Computed values

With SevenNet-l3i5 (machine-learned potential), we obtain for eta-Sn$_4$Au [Ccce] (biaxial ε$_∥$ = -0.8%, (010) plane) an atomic volume of 26.2 Å³/atom. When unstrained Sn4Au (Aea2) is measured, the volume is 24.84 Å³/atom (diffraction).